DFT results

TiVSe3Te (Cm, #8) by r2SCAN+D3(BJ) => spin polarisation near the Fermi level 64.39 %, maximum spin magnetic moment on a single atom 1.513 Bohr magnetons
intermetallic Cr3Fe (Cmcm, #63), -2.4% biaxial strain in the (001) plane, other dimensions held by GGA-PBEsol => spin polarisation near the Fermi level 46.48 %, maximum spin magnetic moment on a single atom 0.942 Bohr magnetons, energy relative to the unstrained structure 27.05 meV/atom, direction-averaged in-plane stress σip (positive for tension) -17.14 GPa
KReF6 (Fm-3m), +1% uniaxial strain along [110] by WC => spin polarisation near the Fermi level 100 %, maximum spin magnetic moment on a single atom 1.367 Bohr magnetons
intermetallic In2CoAu3Sn3 (P3m1, #156), on the lattice of In2AgAu3Sn3 by r2SCAN+rVV10 (remark: doubtful) => spin polarisation near the Fermi level -42.43 %
Rb2KRuF6 (rubidium potassium ruthenium fluoride) (Fm-3m, #225) by r²SCAN => spin polarisation near the Fermi level -100 %, maximum spin magnetic moment on a single atom 0.832 Bohr magnetons
CaNiO2 (calcium nickel oxide) (P4/mmm, #123), at 12 GPa by SCAN (remark: doubtful) => spin polarisation near the Fermi level -25.38 %
FeV2TeS5 (Cm) by LDA (remark: doubtful) => spin polarisation near the Fermi level -53.54 %
CuAgIrBr6 (copper silver iridium bromide) (R3, #146), +1.2% biaxial strain in the (0001) plane by optPBE-vdW (remark: doubtful: the smearing may have much effect on the result) => spin polarisation near the Fermi level -38.04 %, maximum spin magnetic moment on a single atom 0.296 Bohr magnetons
La3CeCu2O8 (lanthanum cerium copper oxide) (Amm2, #38), at 6 GPa by r²SCAN => spin polarisation near the Fermi level 23.53 %, maximum spin magnetic moment on a single atom 0.129 Bohr magnetons
Co5Al4Si (cobalt aluminum silicide) (P4/mmm, #123) by HISS (remark: doubtful) => spin polarisation near the Fermi level -0.83 %
HfPtVS6 (hafnium platinum vanadium sulfide) (P-31c, #163) by r2SCAN+D3(BJ) => spin polarisation near the Fermi level 90.84 %, maximum spin magnetic moment on a single atom 1.256 Bohr magnetons, configurational energy (P312 ordering taken as zero) -0.835 meV/atom
RbCuScF6 (rubidium copper scandium fluoride) (P312, #149), on the lattice of RbCuAlF6 by r²SCAN => spin polarisation near the Fermi level -100 %, maximum spin magnetic moment on a single atom 0.773 Bohr magnetons
hematophanite (Fe3Pb4O8Cl), at 12 GPa by r²SCAN => spin polarisation near the Fermi level -58.59 %, maximum spin magnetic moment on a single atom 3.949 Bohr magnetons; vs experimental value: Fe3Pb4O8Cl (P4/mmm): ordered moment = 3.94 μB (for Fe, at 10 K, by neutron diffraction, on a powder)
Pt5NiAg4 (P4/mmm), on the lattice of Pt5NiZn4 by BEEF-vdW (remark: doubtful) => spin polarisation near the Fermi level -22.20 %
BaSrIrO4 (barium strontium iridium oxide) (I4mm, #107) by vdW-DF-C09 => spin polarisation near the Fermi level -3.05 %, maximum spin magnetic moment on a single atom 0.107 Bohr magnetons
intermetallic SrCa2Ni9 (R-3m, #166) by GGA-PBEsol => spin polarisation near the Fermi level -29.34 %, maximum spin magnetic moment on a single atom 0.365 Bohr magnetons
UGa (Cmmm), started as Cmcm by LDA => spin polarisation near the Fermi level 2.33 %
MnFeIr2Co2Pb2 (P-4m2) by GGA-PBEsol => spin polarisation near the Fermi level -55.59 %, maximum spin magnetic moment on a single atom 3.573 Bohr magnetons
U2OsC2 (uranium osmium carbide) (I4/mmm, #139), +1.2% biaxial strain in the (001) plane by GGA-PBEsol (remark: doubtful) => spin polarisation near the Fermi level 6.09 %
TaFeLaBaO6 (I-4, #82), -2.4% uniaxial strain along [100] by r²SCAN => spin polarisation near the Fermi level -100 %
Mg4MnPd5 (P4/mmm) by MS-B86bl (remark: not the ground state) => spin polarisation near the Fermi level -6.78 %, maximum spin magnetic moment on a single atom 4.111 Bohr magnetons
BaMoF6 (R-3), +2.25% shear strain between [11-20] and [0001] by GGA-PBEsol => spin polarisation near the Fermi level 100 %, maximum spin magnetic moment on a single atom 1.677 Bohr magnetons, energy relative to the unstrained structure 0.872 meV/atom, τ_shear 0.576 GPa
Pt3VSe6Te2 (P3m1, #156) by SCAN+rVV10 => spin polarisation near the Fermi level 53.32 %, maximum spin magnetic moment on a single atom 1.921 Bohr magnetons
VTiMoS6 (vanadium titanium molybdenum sulfide) (P3m1, #156), on the lattice of WTiMoS6 by HSE06+D3(BJ) => spin polarisation near the Fermi level 11.12 %, maximum spin magnetic moment on a single atom 1.052 Bohr magnetons